Simulation summary

chalcostibite CuSbS$_{2}$ by GGA-PBE → ΔE$_{f}$ -0.2 eV atom⁻¹ [experiment: formation enthalpy = -127 kJ/mol, or -0.329 eV per atom (at 298 K, by electromotive force measurements)]